First-principles data

According to r²SCAN, monoclinic ZnSi [P2_1/m, No. 11] has an average volume per atom of 18 Å3/atom.
According to MS-PBEl, MgZn4Te5 [I-4m2] has an average volume per atom of 30 Å3/atom.
At the PBE0+SOC level, orthorhombic GaAlB2Sb4 [Pmm2, No. 25] (+2% biaxial strain parallel to (001)) shows an average volume per atom of 24 Å3/atom.
At the PET-OMat-S (machine-learned potential) level, orthorhombic Sc3AlN4 [Cmmm, No. 65] (-1.5% biaxial strain parallel to (001)) shows an average volume per atom of 11 Å3/atom.
According to PBEsol, GaAlNSb [Cc] has an average volume per atom of 18 Å3/atom.
According to AM05, rutile tin dioxide (under uniaxial strain of +1.6% in the [110] direction) has an average volume per atom of 12 Å3/atom. Experimentally, unstrained SnO2 (P42/mnm) has a volume of 11.92 Å³/atom (diffraction).
At the HISS+SOC level, cubic HfNiCuIn [F-43m, No. 216] (-2% biaxial strain parallel to (001)) shows an average volume per atom of 15 Å3/atom.
At the LDA level, AgAlSe2 [P3m1] shows an average volume per atom of 20 Å3/atom. Experiment gives AgAlSe2 (I-42d) a volume of 23.83 Å³/atom (diffraction).
According to r²SCAN, trigonal SrInP [P3m1, No. 156] has an average volume per atom of 29 Å3/atom.
According to PBEsol, orthorhombic SrYGa2 [Amm2, No. 38] has an average volume per atom of 26 Å3/atom.
According to r2SCAN+rVV10, tetragonal Au2Bi2O2SSe [P4mm, No. 99] has an average volume per atom of 18 Å3/atom.
According to r²SCAN, Al2CO [R-3m] (+1.5% biaxial strain in the (10-10) plane) has an average volume per atom of 10 Å3/atom.
According to HSE06, monoclinic BaSrF2 [C2/m, No. 12] has an average volume per atom of 29 Å3/atom.
According to PET-OMAD-S (machine-learned potential), tetragonal BeGaAlSe4 [I-4, No. 82] (+1.6% biaxial strain parallel to (001)) has an average volume per atom of 22 Å3/atom.
At the optB88-vdW level, rhombohedral LaPd4Al3 [R-3m, No. 166] shows an average volume per atom of 18 Å3/atom.
According to TPSS, orthorhombic PdAuAgIn [Pmmm, No. 47] has an average volume per atom of 17 Å3/atom.
At the BEEF-vdW level, tetragonal Y2ScInN4 [P4/mmm, No. 123] (-1.5% biaxial strain parallel to (001)) shows an average volume per atom of 13 Å3/atom.
At the r²SCAN level, monoclinic YTl2BiSe4 [P2/m, No. 10] shows an average volume per atom of 30 Å3/atom.
According to PET-OMat-S (machine-learned potential), orthorhombic NbZr2C [Cmcm, No. 63] (+2% biaxial strain parallel to (010)) has an average volume per atom of 17 Å3/atom.
According to MACE-MPA-0 (machine-learned potential), monoclinic Li2InAlSe2S2 [C2, No. 5] has an average volume per atom of 23 Å3/atom.
According to LDA, tetragonal Nb2PtAu [I4/mmm, No. 139] has an average volume per atom of 16 Å3/atom.
According to r2SCAN+D3(BJ), monoclinic Cu2Br3Cl [Pm, No. 6] (remark: doubtful) has an average volume per atom of 24 Å3/atom.
At the rVV10 level, orthorhombic HfNAt [Pmmn, No. 59] shows an average volume per atom of 25 Å3/atom.
At the HSE06 level, rhombohedral Al5P3AsSb [R3m, No. 160] shows an average volume per atom of 23 Å3/atom.
According to r2SCAN-L, hexagonal Sc4InGeC2 [P-6m2, No. 187] has an average volume per atom of 18 Å3/atom.
At the HSE03 level, delafossite cuprous aluminate [R-3m, No. 166] shows an average volume per atom of 10 Å3/atom. Experiment gives it a volume of 10.04 Å³/atom (diffraction).
According to r²SCAN, monoclinic Ga3PAsSb [Cm, No. 8] has an average volume per atom of 24 Å3/atom.
At the PBEsol level, orthorhombic SiSnO4 [Cmmm, No. 65] shows an average volume per atom of 10 Å3/atom.
According to TM, cubic Y6AlGaN2 [Fm-3m, No. 225] has an average volume per atom of 21 Å3/atom.
At the r2SCAN+D3(BJ) level, tetragonal LiZn2InO4 [I-42m, No. 121] shows an average volume per atom of 12 Å3/atom.
At the HSE06+D3(BJ) level, tetragonal Zr4Ta4Se3S [I4mm, No. 107] shows an average volume per atom of 18 Å3/atom.
According to r2SCAN+SOC, trigonal Ga6P2AsSb3 [P3m1, No. 156] (under uniaxial strain of +2.4% in the [0001] direction) has an average volume per atom of 25 Å3/atom.